DFT results

CuNaS in P6₃/mmc, No. 194 was studied in DFT-HSE06, where its computed band gap Eg equals 1.52 eV.
AlTa₂Hf₄C₅ in P-62m, No. 189 was studied in DFT-r2SCAN, where its computed band gap Eg equals 0.00 eV.
Within DFT-HSE06, TeO₃ in R32, No. 155 is found to have a computed band gap Eg of 2.35 eV. In experiments on TeO3 (VF3-type rhombohedral (phase I, beta-TeO3), R-3c), the band gap is 3.25 eV (powder).
Tl₂Ge₂O₇ in Imma, No. 74 was studied in DFT-HSE06, where its computed band gap Eg equals 1.14 eV.
Within DFT-HSE06, TiBeN₂ in Pna2₁, No. 33 is found to have a computed band gap Eg of 3.50 eV.
In₂PdRu₂Hf in P4/mmm, No. 123 was studied in DFT-r2SCAN, where its computed band gap Eg equals 0.00 eV.
Ta₆CN₂ in Pbcn, No. 60 was studied in r2SCAN+rVV10, where its computed band gap Eg equals 0.00 eV.
L12 AlTi₃ was studied in DFT-PBEsol, where its computed band gap Eg equals 0.00 eV. Experiment gives AlTi3 (P63/mmc) a band gap of 0 eV (metallic, no gap).
Within DFT-r2SCAN, NaCl-type PaN is found to have a computed band gap Eg of 0.00 eV.
Within DFT-r2SCAN, Be₂Ni₂CoSc in Cmmm, No. 65 is found to have a computed band gap Eg of 0.00 eV.